## K2NiO2 [I4/mmm, #139], biaxially strained by -2% in the (001) plane
DFT (PBEsol) results
remark: without LO-TO splitting
top zone-centre optical mode: 827 cm-1

## tetragonal GeO2, pressure: 5 GPa
revPBE+D3(BJ) results
remark: without LO-TO splitting
top zone-centre optical mode: 820 cm-1
measured: GeO2 (rutile, P42/mnm) at ambient pressure: highest zone-centre phonon 870 cm⁻¹ (B2g Raman)

## O3SrZr [R3m, #160]
DFT (PBE) results
remark: without LO-TO splitting
top zone-centre optical mode: 544 cm-1

## ordered Hf0.5Ti0.5N [P3m1, #156]
MACE-MPA-0 (machine-learned potential) results
remark: without LO-TO splitting
top zone-centre optical mode: 534 cm-1

## alpha-NiS [P63/mmc]
DFT-LDA results
remark: without LO-TO splitting
top zone-centre optical mode: 310 cm-1
measured: NiS (R3m): highest zone-centre phonon 370 cm⁻¹ (Raman)

## ZrZn [Pm-3m]
PET-OMat-S (machine-learned potential) results
remark: without LO-TO splitting
top zone-centre optical mode: 172 cm-1

## O3ScY [R3c, #161], cell parameters taken from ScBiO3
MACE-MPA-0+D3(BJ) (machine-learned potential) results
remark: without LO-TO splitting
top zone-centre optical mode: 561 cm-1

## AsGa [P63mc, #186], cell parameters taken from GaP
DFT (PBE) results
remark: without LO-TO splitting
top zone-centre optical mode: 301 cm-1
measured: AsGa (P63mc): highest zone-centre phonon 267 cm⁻¹ (nanostructure, Raman scattering at room temperature)

## O4RbScTi [I4mm, #107]
MACE-MPA-0 (machine-learned potential) results
remark: without LO-TO splitting
top zone-centre optical mode: 886 cm-1

## Si2GeSn [P3m1], at 4 GPa
GFN1-xTB (tight binding) results
remark: without LO-TO splitting
top zone-centre optical mode: 469 cm-1

## LaAgOSe [P3m1]
DFT (PBEsol) results
remark: without LO-TO splitting
top zone-centre optical mode: 296 cm-1

## ordered Mg0.5Hg0.5I2 [P-4m2, #115], biaxially strained by +1.5% in the (001) plane
CHGNet 0.3.0+D3(BJ) (machine-learned potential) results
remark: without LO-TO splitting
top zone-centre optical mode: 266 cm-1

## In3Al3NSb5 [Pm]
PET-OMAD-S (machine-learned potential) results
remark: without LO-TO splitting
top zone-centre optical mode: 637 cm-1

## wurtzite InAs [P63mc]
DFT (PBEsol) results
remark: without LO-TO splitting
top zone-centre optical mode: 210 cm-1
measured: InAs (P63mc): highest zone-centre phonon 217.2 cm⁻¹ (nanostructure, 78 K, Raman scattering)

## ordered Mg0.75Zn0.25O [Cmmm, #65], under biaxial strain of -3% in the (001) plane, other dimensions fixed
DFT (PBEsol) results
remark: without LO-TO splitting
top zone-centre optical mode: 603 cm-1

## hexagonal close-packed Li, biaxially strained by +3.6% in the (11-20) plane
DFT (PBEsol) results
remark: without LO-TO splitting
top zone-centre optical mode: 288 cm-1